{"compound": "Pt2Cd2SeTe3", "space_group": "I4/mmm", "method": "PBEsol", "cell volume per atom [Å^3/atom]": 22.4}
{"compound": "Cd4Hg2SeTe5", "space_group": "Cm", "system": "at 2 GPa", "method": "Stillinger-Weber (force field)", "cell volume per atom [Å^3/atom]": 31.4}
{"compound": "Hf3Fe", "space_group": "Pm-3n", "method": "AM05", "remark": "not the ground state", "cell volume per atom [Å^3/atom]": 18.1}
{"compound": "Ti2W5", "space_group": "Fmmm", "system": "-0.75% biaxial strain in the (001) plane", "method": "PET-OMat-S (machine-learned potential)", "cell volume per atom [Å^3/atom]": 16.1}
{"compound": "CrRuCo4Al2", "space_group": "R-3m", "method": "HSE06", "remark": "doubtful: the cell isn't fully relaxed", "cell volume per atom [Å^3/atom]": 12.6}
{"compound": "hexagonal delafossite YCuO2", "system": "-3% biaxial strain in the (0001) plane", "method": "r2SCAN", "cell volume per atom [Å^3/atom]": 14.7}
{"compound": "C2Cl4N3P", "space_group": "Cmcm", "system": "-1.5% biaxial strain in the (010) plane", "method": "r2SCAN+D4", "cell volume per atom [Å^3/atom]": 19.0}
{"compound": "Zr2InN", "space_group": "P6_3/mmc", "method": "HISS", "cell volume per atom [Å^3/atom]": 17.2}
{"compound": "3R-niobium disulfide", "space_group": "R3m", "system": "+1% uniaxial strain along [11-20]", "method": "rev-vdW-DF2", "cell volume per atom [Å^3/atom]": 19.3}
{"compound": "MoCoNi2", "space_group": "P4/mmm", "method": "PBEsol", "cell volume per atom [Å^3/atom]": 11.4}
{"compound": "TiSiGe", "space_group": "P2/c", "system": "-3% biaxial strain in the (010) plane", "method": "PBEsol", "cell volume per atom [Å^3/atom]": 13.9}
{"compound": "Ir3Co", "space_group": "Imm2", "system": "spins parallel", "method": "LDA", "cell volume per atom [Å^3/atom]": 13.1}
{"compound": "C10H6S2", "space_group": "P-1", "experimental value": "volume = 11.80 Å³/atom (298 K, diffraction)", "method": "r2SCAN+D3(BJ)", "cell volume per atom [Å^3/atom]": 11.1}
{"compound": "SrHfSb", "space_group": "I4/mmm", "method": "PBEsol", "cell volume per atom [Å^3/atom]": 28.3}
{"compound": "CaLaLiIn", "space_group": "P4/nmm", "method": "r2SCAN", "cell volume per atom [Å^3/atom]": 29.7}
{"compound": "ScYSe3", "space_group": "P2_1/m", "method": "PBEsol", "cell volume per atom [Å^3/atom]": 25.7}